Computed values

Compound  Symmetry  Case  Theory  Remark  Result  expt.
ordered Sn₀.₂₅Si₀.₇₅O₂  C2/m  +1% strain applied along the [010] axis  DFT (PBE)  -  longest distance from Sn to its first shell of neighbours 2.062 Å; mean transverse strain -0.337 %  -
CaTiO₂S  P3m1  constrained to the CaTiO₂Se lattice  DFT (PBE)  -  calculated band gap 1.12 eV  -
Li2NiO2  Immm  -  DFT (PBEsol)  -  lattice constant a 2.763 Å; lattice constant b 3.791 Å; lattice constant c 8.742 Å; density 3.793 g/cm³; mean distance to the nearest neighbour 1.896 Å  a = 2.779, b = 3.743, c = 9.026 Å (diffraction, on the paper's own axes)
Al₃Nb₃N₈  R-3m  -  DFT (PBE)  -  calculated smallest direct gap 1.071 eV  -
LiCo₃C  Pm-3m  FM  RPBE  -  calculated band gap 0.00 eV  -
Ag₂InScO₄  P-3m1  under biaxial strain of +1% in the (0001) plane  DFT (PBEsol)  -  strain normal to the (0001) plane -0.528 %  -
C40 CrSi₂  -  -  HSEsol  -  calculated smallest direct gap 1.588 eV  smallest direct gap 0.67 eV (optical absorption)
PdCoNi₂  F-43m  -  AM05  -  density of states within about 0.2 eV of the Fermi level 1.471 states/eV per atom; mean Fermi velocity 2.020 10⁵ m/s; spin polarisation near the Fermi level -76.36 %; largest spin moment on one atom 1.942 μB  -
Heusler FeCo2Ge  Fm-3m  at 5 GPa  DFT (PBE)  -  volume 11.5 Å³ per atom  -
Au₃CuSn₄  C2/m  under biaxial strain of +1% in the (001) plane  optB88-vdW  -  calculated band gap 0.00 eV  -
ordered Sc₀.₅In₀.₂₅Al₀.₂₅N  Pmmm  -  DFT (PBE)  doubtful  mean electronic relative permittivity 9.930; long-wavelength refractive index (mean over directions) 3.151  -
Nb₃Mo₃CoAg  R3  under biaxial strain of +0.75% in the (0001) plane  MACE-MPA-0 (machine-learned potential)  -  volume 16.2 Å³ per atom  -
Ge5Si  P-3m1  -3% biaxial strain in the (0001) plane, other dimensions held  Tersoff (force field)  -  lowest optical phonon at the zone centre (negative if imaginary) 56.22 cm⁻¹  -
Co₄FePt₃  I4/mmm  (001) plane strained biaxially by +3%, remaining dimensions unchanged  DFT (PBE)  -  net moment 1.44 μB per atom  -
Mg₅ZnO₆  C2/m  under biaxial strain of -2.4% in the (001) plane  DFT (PBEsol)  -  energy relative to the unstrained cell 12.42 meV/atom; mean in-plane stress, positive in tension -9.063 GPa  -
ScInGa₂O₆  P-3m1  -  DFT (LDA)  -  calculated band gap 2.14 eV  -
Y₂Sc₃Al₂N₇  R3m  under biaxial strain of +0.5% in the (0001) plane  DFT (PBEsol)  -  lattice constant a 3.187 Å; lattice constant c 54.13 Å; density 4.862 g/cm³; mean distance to the nearest neighbour 2.225 Å; shortest distance from Y to its first shell of neighbours 2.342 Å; longest distance from Y to its first shell of neighbours 2.349 Å  -
MnPBr  Pca2₁  FM  DFT (PBE)  -  net moment 0.34 μB per atom  -
Si₆C₅Ge  Cm  under biaxial strain of +2.4% in the (001) plane  DFT (PBE)  -  longest distance from Ge to its first shell of neighbours 2.292 Å; strain normal to the (001) plane -0.897 %  -
hexagonal BaVSe₃  P6₃/mmc  under biaxial strain of +1% in the (0001) plane  DFT (PBE)  -  lattice constant a 7.082 Å; lattice constant c 5.947 Å; density 5.467 g/cm³; mean distance to the nearest neighbour 2.723 Å; shortest distance from V to its first shell of neighbours 2.519 Å; longest distance from V to its first shell of neighbours 2.519 Å  unstrained BaVSe3 (P63/mmc): a = 6.999, c = 5.862 Å (diffraction)
ordered AlP₀.₆As₀.₄  R3m  constrained to the Ga₅P₃As₂ lattice  DFT (PBEsol)  -  mean distance to the nearest neighbour 2.378 Å; mean distance from the Al site to its 4 nearest neighbours 2.393 Å  -
ZrHfO4  Pmmn  on the lattice of ZrTiO4  DFT (LDA)  -  mean electron mass 0.84 electron masses  -
AgInTe2  P-4m2  +3.6% shear strain between [001] and [110]  PBEsol+D3  -  energy relative to the unstrained cell 2.116 meV/atom; shear stress 0.587 GPa  -
hexagonal close-packed Y  -  -  DFT (PBEsol)  without LO-TO splitting  top optical phonon 154 cm⁻¹  -